r2SCAN run on M'-GdTaO4 finished: mean atomic volume = 12.6 Å³ per atom [experiment: volume = 12.61 Å³/atom (diffraction)]
r²SCAN+rVV10 with HSE06 band edges run on AgMgGaSe3 (space group Cm), H interstitial finished: transition level ε(+1/−1) measured from the VBM = 0.95 eV, transition level ε(+1/−1) measured down from the CBM = 0.35 eV
HSE06 run on monoclinic HfO2 (space group P21/c), Li-S pair (Li_i–S_O) (remark: S_O–Li_i(+7) may not be converged; the host may rearrange around S_O–Li_i(+7); a level of S_O–Li_i may be missing; shallow levels aren't counted) finished: most positive stable net charge = 7 e
r2SCAN run on Fe3Co4Si (space group I4/mmm), (101) face, Co termination above Si and, on the other side, Fe termination above Co, Fe, Co and Fe finished: avg. surface energy γ_s = 2.75 J m-2, mean direction-averaged surface stress (tensile positive) = 2.4 N/m
HSE06 run on ordered CdSe0.5S0.5 (space group P-4m2), N atom occupying a S lattice site finished: transition level ε(0/−1) measured from the VBM = 0.45 eV, transition level ε(0/−1) measured down from the CBM = 1.31 eV
r2SCAN run on MgNi2Sb (space group Fm-3m), (110) surface, ending in MgNi2Sb over MgNi2Sb finished: surface energy σ = 0.85 J m-2
r²SCAN with HSE06 band edges run on AlVO4 (space group C2/m), interstitial Al finished: transition level ε(+3/+2) measured from the VBM = 2.16 eV, transition level ε(+3/+2) measured down from the CBM = 1.71 eV, transition level ε(+1/0) measured from the VBM = 2.70 eV, transition level ε(+1/0) measured down from the CBM = 1.17 eV
DD-RSH-CAM run on LiTiF5 (space group C2/c), interstitial F finished: transition level ε(+1/0) measured from the VBM = 4.60 eV, transition level ε(+1/0) measured down from the CBM = 6.21 eV, transition level ε(0/−1) measured from the VBM = 4.74 eV, transition level ε(0/−1) measured down from the CBM = 6.06 eV
PBE0 run on MgO (space group Fm-3m), N-Al pair (N_O–Al_Mg) (remark: Al_Mg–N_O(+4) may not be converged) finished: transition level ε(+4/+2) measured from the VBM = 0.52 eV
HSE06 run on YTaO4 (space group P21/c), (11-1) surface, ending in O over O and O, from the bulk band edges finished: E_vac − E_VBM = 7.78 eV
r²SCAN with HSE06 band edges run on RuAsTe (space group P21/c), F atom occupying a Te lattice site, Δμ at the growth limit of lowest defect ΔH_f (remark: further charges may be stable) finished: midgap formation energy = 1.78 eV
r2SCAN run on CaRh2In2 (space group P4/mbm), (110) face, half a plane of Ca termination above RhIn finished: directionally averaged tensile surface stress = 1.5 N/m
r²SCAN+rVV10 run on Pb0.257Sr0.743Te (space group Fm-3m), random-alloy phase finished: mean atomic volume = 36.4 Å³ per atom
HSE06 run on Ba2HfSe2S2 (space group I4/mmm), K atom occupying a Ba lattice site (remark: further charges may be stable) finished: transition level ε(0/−1) measured from the VBM = 0.03 eV, transition level ε(0/−1) measured down from the CBM = 1.37 eV
r²SCAN+rVV10 run on CdS (space group P63mc), (10-10) face, CdS termination above CdS, from the bulk band edges finished: E_vac − E_VBM = 6.58 eV [experiment: CdS (phase not stated): ionisation energy = 7.26 eV (photothreshold)]
r2SCAN run on diamond cubic Si (space group Fd-3m), Fe-In pair (Fe_i–In_Si) finished: transition level ε(+1/0) measured from the VBM = -0.06 eV
r²SCAN with HSE06 band edges run on SrCaZnP2 (space group Cmc21), Cr atom occupying a Zn lattice site finished: ZPL (h⁺ capture at q = -1) = 0.70 eV, Franck-Condon shift d_FC for capture of a hole by a center of charge -1 = 0.29 eV, average phonon energy ⟨ħω⟩ for hole trapping at a defect of charge -1 = 28 meV, lower bound on the HR factor for hole capture at charge -1 = 10.3, classical barrier height E_b for nonradiative h⁺ capture at q = -1 = 0.14 eV, vertical emission energy for radiative hole capture by the -1 state = 0.41 eV
r2SCAN run on ordered YGe0.25Si0.75 (space group Pmm2), (001) face, Y termination above Si, Si, Y, Y and Si and, on the other side, Y termination above Ge finished: avg. surface energy γ_s = 1.05 J m-2, mean direction-averaged surface stress (tensile positive) = 1.2 N/m
r²SCAN+rVV10 run on ordered ZnTe0.5Se0.5 (space group R3m), electron self-trapping (remark: no self-trapped carrier was found) finished: trapping energy E_trap = 0.00 eV
HSE06 run on hexagonal CdTe, interstitial Cd (remark: further charges may be stable) finished: transition level ε(+2/+1) measured from the VBM = 0.85 eV, transition level ε(+2/+1) measured down from the CBM = 0.77 eV, transition level ε(+1/0) measured from the VBM = 1.26 eV, transition level ε(+1/0) measured down from the CBM = 0.35 eV
r2SCAN run on Ti5NbO12 (space group C2/m), (11-1) face, 3 O termination above 3 Ti and, on the other side, 3 O termination above Ti2Nb finished: avg. surface energy γ_s = 0.96 J m-2, mean direction-averaged surface stress (tensile positive) = 0.3 N/m
r²SCAN+rVV10 run on Sr3Pt (space group Cmcm) finished: centre-to-centre layer separation in the crystal = 7.02 Å, shortest interatomic distance between layers = 4.34 Å
r²SCAN+rVV10 with HSE06 band edges run on Sr4SbAsO (space group I4mm), Ni atom occupying a Sr lattice site, Wyckoff position 4b at (0, 0.5, 0.16), most favourable chemical potential limit for the defect finished: midgap formation energy = 2.14 eV
HSE06 run on CsTi2Cl7 (space group P21/m), (001) face, Cs (out of CsCl3) termination above 3 Cl (out of CsCl3) and Ti2Cl, from the bulk band edges finished: electron affinity χ = 1.78 eV
r2SCAN run on TaNb3Ru4 (space group P4/mmm), (104) surface, ending in 2 Ru over TaNb3 finished: directionally averaged tensile surface stress = 3.6 N/m
r2SCAN run on Sr2FeReO6 (space group I4/m), (101) face, half a plane of Fe termination above O finished: WF = 3.25 eV
r²SCAN+rVV10 with HSE06 band edges run on MgCd2ZnTe4 (space group I-4), antisite Mg on the Zn sublattice, Δμ at the growth limit of lowest defect ΔH_f finished: midgap formation energy = -0.02 eV
r2SCAN run on Ca2NiRuO6 (space group C2/m), (001) face, Ni termination above O finished: WF = 4.16 eV
r²SCAN+rVV10 with HSE06 band edges run on Mg2BrCl3 (space group R-3m), Br vacancy (remark: further charges may be stable) finished: PL FWHM (300 K, hole capture, initial charge 0) = 0.72 eV
HSE06 run on PoO2 (space group Fm-3m), N atom occupying an O lattice site finished: transition level ε(+3/+2) measured from the VBM = 1.14 eV, transition level ε(+3/+2) measured down from the CBM = 1.45 eV
r²SCAN with HSE06 band edges run on alpha-Si3N4 (space group P31c), Al on Si's site, site 6c at 0.09 0.83 0.29, in the growth that favours it most (remark: further charges may be stable) finished: midgap formation energy = 0.02 eV
r2SCAN run on Ca2Hf3O8 (space group C2/m), (110) face, O termination above O and Ca finished: displacement of surface oxygen atoms away from the middle of the slab = -0.12 Å